{"formula": "As4 Ba3 Zn2", "sg": "C2/m", "expt.": "a = 16.916, b = 4.497, c = 7.225 Å (single crystal, single-crystal X-ray diffraction, on the paper's own axes)", "xc": "GGA-PBE", "cell parameter a [Å]": 17.07, "lattice constant b [Å]": 4.521, "length of lattice vector c [Å]": 7.322, "density [g/cm^3]": 5.381, "mean nearest-neighbor separation [Å]": 2.827, "∠(a, c) of the conventional cell [°]": 113.1}
{"formula": "Cu1 O2 Sn1", "sg": "P4mm", "xc": "LDA", "formation enthalpy [eV/atom]": -0.92}
{"formula": "Al1 As2 Ga2 P1", "sg": "I4̄m2", "case": "-1.2% isotropic strain within the (100) plane", "xc": "GGA-PBEsol", "min. optical phonon freq. at Γ (imag. as negative) [cm-1]": 77.27}
{"formula": "F5 Mo2", "sg": "C2/c", "xc": "GGA-PBEsol", "remark": "not the ground state; doubtful", "directionally averaged hole effective mass (harmonic mean) [mₑ]": 1.999, "largest atomic spin magnetic moment [Bohr magnetons]": 2.067}
{"formula": "cubic BaTiO3", "sg": "Pm-3m", "case": "started as Pmmm", "expt.": "band gap = 3.41 eV (thermal gap from high-temperature equilibrium conductivity (above 600 C), conductivity minimum vs PO2)", "xc": "r²SCAN+rVV10", "calculated VBM–CBM gap [eV]": 2.20}
{"formula": "4H-zinc monoselenide", "sg": "P6₃mc", "expt.": "ZnSe (F-43m): volume = 22.55 Å³/atom (diffraction)", "xc": "PET-OMAD-S (machine-learned potential)", "mean atomic volume [Å³ per atom]": 22.4}
{"formula": "ordered W₀.₅Mo₀.₅S₂", "case": "2D slab, +0.75% uniaxial strain along the shortest lattice vector", "xc": "MACE-MPA-0 (machine-learned potential)", "elastic strain energy [meV per atom]": 0.747, "uniaxial membrane stress (negative in compression) [N/m]": 1.071}
{"formula": "KLuS2", "sg": "R-3m", "case": "+3% biaxial strain in the (10-10) plane, other dimensions held", "xc": "GGA-PBEsol", "static relative permittivity": 13.5}
{"formula": "Ni1 Si1 Ti1", "sg": "P6̄2m", "case": "at the lattice parameters of TiNiGa", "xc": "GGA-PBEsol", "mean nearest-neighbor separation [Å]": 2.470, "average nearest-neighbor distance at the 4-coordinate Si site [Å]": 2.435}
{"formula": "Al4 As2 N1 Sb1", "sg": "R3m", "xc": "MACE-MPA-0 (machine-learned potential)", "elastic stiffness constant C11 [GPa]": 35.05, "elastic stiffness constant C12 [GPa]": 98.24, "elastic stiffness constant C13 [GPa]": 64.43, "elastic stiffness constant C33 [GPa]": 141.1, "elastic stiffness constant C44 [GPa]": 24.95}
{"formula": "Hf1 O8 Ti2 V1", "sg": "P422", "xc": "GGA-PBEsol", "mean atomic volume [Å³ per atom]": 9.7}
{"formula": "Al1 Ni1 Ru1 W1", "sg": "F4̄3m", "case": "at the lattice parameters of RuCoNiAl", "xc": "WC", "net magnetization [μ_B/atom]": 0.00}
{"formula": "ordered Ta₀.₃₇₅Nb₀.₆₂₅N", "sg": "Imm2", "case": "[001] axis strained uniaxially by +2.4%", "xc": "LAK", "density of states within about 0.4 eV of the Fermi energy [states/eV per atom]": 0.160}
{"formula": "MgCo6Ge6", "sg": "P6/mmm", "case": "+3.6% uniaxial strain along [11-20]", "xc": "PET-OMAD-S (machine-learned potential)", "elastic strain energy [meV per atom]": 10.99, "σ (uniaxial, tension positive) [GPa]": 7.596}
{"formula": "Ge1 Si1 Ti1 Zr1", "sg": "Pm", "case": "[010] axis strained uniaxially by +0.8%", "xc": "GGA-PBE", "density of states within about 0.4 eV of the Fermi energy [states/eV per atom]": 0.403}
{"formula": "Co1 Ni3 Si2", "sg": "Pmc2₁", "xc": "GGA-PBEsol", "density of states within about 0.4 eV of the Fermi energy [states/eV per atom]": 0.528}